Calculated properties

Within DFT-PBE, CuRu2P2I2 [F-43m, No. 216] (uniaxial [111] strain of +1%) is found to have a density of states within about 0.4 eV of the Fermi energy of 0.441 states/eV per atom and an E(ε) − E(0) of 0.528 meV atom⁻¹.
Within rVV10, NiGe2 [Cmce, No. 64] (+1% biaxial strain parallel to (001)) is found to have a density of states within about 0.4 eV of the Fermi energy of 0.380 states/eV per atom.
Within DFT-PBE, InAuO [Cmme, No. 67] is found to have a density of states within about 0.4 eV of the Fermi energy of 0.140 states/eV per atom.
Within DFT-PBE, Sr3VMoO7 [I4mm] is found to have a density of states within about 0.4 eV of the Fermi energy of 0.333 states/eV per atom and a spin polarization near E_F of 30.68 %.
W3VGeSi7 [I4mm] was studied in DFT-PBEsol, where its density of states within about 0.4 eV of the Fermi energy equals 0.250 states/eV per atom.
HfZr2NbO8 [R-3m, No. 166] (at a pressure of 7.5 GPa) was studied in r2SCAN+rVV10 (remark: doubtful), where its density of states within about 0.4 eV of the Fermi energy equals 0.318 states/eV per atom.
NbW2MoS8 [Imm2, No. 44] was studied in GFN1-xTB (tight binding) (remark: doubtful: the average over energy may be far from the value at the Fermi level itself, and can even change the other way), where its density of states within about 0.4 eV of the Fermi energy equals 0.363 states/eV per atom.
Within r2SCAN+D3(BJ), NbWMo2S8 [Imm2, No. 44] (-0.5% biaxial strain parallel to (010)) is found to have a density of states within about 0.4 eV of the Fermi energy of 0.213 states/eV per atom, an E(ε) − E(0) of 0.806 meV atom⁻¹ and an avg. in-plane stress (+ = tension) of -1.449 GPa.
Within SCAN, BaSr2Ta3O9 [P4/mmm, No. 123] (remark: doubtful) is found to have a density of states within about 0.4 eV of the Fermi energy of 0.233 states/eV per atom.
Within DFT-PBE, NiAg3In8 [C2, No. 5] (uniaxial [001] strain of -0.5%) (remark: doubtful) is found to have a density of states within about 0.4 eV of the Fermi energy of 0.370 states/eV per atom.
CuMnSb [I-4m2, No. 119] (uniaxial [001] strain of +2%) was studied in rSCAN, where its density of states within about 0.4 eV of the Fermi energy equals 0.194 states/eV per atom and its largest atomic spin magnetic moment equals 4.154 μ_B. In the lab, unstrained CuMnSb (cubic, F-43m) shows an ordered moment of 3.9 μB (for Mn, 4.2 K).
ScFe6Ge6 [P6/mmm, No. 191] (ferromagnetic) was studied in DFT-r2SCAN, where its density of states within about 0.4 eV of the Fermi energy equals 0.471 states/eV per atom, its spin polarization near E_F equals -14.37 % and its largest atomic spin magnetic moment equals 2.440 μ_B. Experimentally, ScFe6Ge6 (P6/mmm) has an ordered moment of 1.52 μB (for Fe, 2 K, powder neutron diffraction).
Within DFT-PBE, L10 PdFe (ferromagnetic) is found to have a density of states within about 0.4 eV of the Fermi energy of 0.714 states/eV per atom, a spin polarization near E_F of -58.36 % and a largest atomic spin magnetic moment of 2.925 μ_B. As measured, PdFe (P4/mmm) has an ordered moment of 3.01 μB (for Fe, extrapolated from room temperature to 0 K, by neutron diffraction).
TaNb2N3 [Cmcm, No. 63] (Cmcm atomic arrangement with 33% mixed pairs) was studied in DFT (LDA), where its density of states within about 0.4 eV of the Fermi energy equals 0.199 states/eV per atom.
WMo5Cr2N8 [Cm] was studied in DFT-PBE, where its density of states within about 0.4 eV of the Fermi energy equals 0.459 states/eV per atom.
Within DFT-r2SCAN, Ti2S2TeSe [P3m1] is found to have a density of states within about 0.4 eV of the Fermi energy of 0.311 states/eV per atom.